Calculated properties

- tiemannite (mercury selenide), -1% biaxial strain parallel to (111): Stillinger-Weber (force field) volume per atom 27.8 Å³ per atom; vs experiment: unstrained HgSe (F-43m): volume 28.07 Å³/atom (diffraction)
- AlPGeS (P3m1): DD-RSH-CAM computed minimum direct band gap 2.915 eV
- Sc₂SbBi (P6₃/mmc, hexagonal), at 1.5 gigapascals: TM volume per atom 25.3 Å³ per atom
- HfTi₂SiC₄ (P3m1, trigonal): DFT-r2SCAN computed minimum direct band gap 1.144 eV
- Rb₂Na₂SeTe (P4mm, tetragonal): DFT-PBEsol computed minimum direct band gap 1.878 eV
- MgZn3Se4 (P-43m): PET-MAD-S 1.6 (machine-learned potential) longitudinal wave speed cL in a polycrystal 4.417 km/s, transverse acoustic velocity vT in polycrystalline form 2.356 km/s, elastic Debye temperature θD 273.2 K
- Ca-Zr-Ir compound CaZrIr₂ (P4/mmm, tetragonal), -4.5% biaxial strain parallel to (001): DFT-r2SCAN a 3.095 Å, lattice parameter c 7.479 Å, density ρ 11.96 g/cc, mean nearest-neighbour distance 2.812 Å, minimum first-shell distance around Ca 3.025 Å, maximum distance from Ca to its first-shell neighbors 3.739 Å
- Sc₃AsS₂Se₄ (Cm, monoclinic), ε_[010] = +0.75%, uniaxial: MACE-MPA-0+D3(BJ) (machine-learned potential) lowest Γ-point phonon frequency excluding acoustic modes (imaginary reported as negative) 67.95 1/cm
- K₃F₂Cl (P3̄m1, trigonal): DFT-r2SCAN (remark: without LO-TO splitting) highest Γ-point phonon frequency 261 1/cm
- calcium magnesium sulfide (Ca₂MgS₃) (P3̄m1, trigonal): DFT-r2SCAN a 3.913 Å, lattice parameter c 9.589 Å, density ρ 2.621 g/cc, mean nearest-neighbour distance 2.744 Å
- anti-B-sesquioxide-type magnesium nitride: PET-MAD-S 1.6 (machine-learned potential) lowest Γ-point phonon frequency excluding acoustic modes (imaginary reported as negative) 123.4 1/cm
- calcium silver phosphide (CaAg₄P₂) (Cmmm, orthorhombic), -1.6% biaxial strain parallel to (001): DFT-PBEsol (remark: without LO-TO splitting) highest Γ-point phonon frequency 416 1/cm
- Ag₂CuGeS₄ (I4̄, tetragonal): SevenNet-l3i5 (machine-learned potential) lowest Γ-point phonon frequency excluding acoustic modes (imaginary reported as negative) 28.85 1/cm
- titanium hafnium niobium carbide (TiHf₂NbC₂) (Pm, monoclinic): TM electronic DOS in a window of about ±0.2 eV centered on the Fermi energy 0.632 states/eV per atom
- Au3Cu (Pm-3m), -1% biaxial strain in the (110) plane: DFT-HSE06 (remark: without LO-TO splitting) highest Γ-point phonon frequency 160 1/cm
- WVGeSi3 (Cm): DFT (LDA) (remark: doubtful: it includes the strain energy of another functional's geometry) heat of formation -0.38 eV atom⁻¹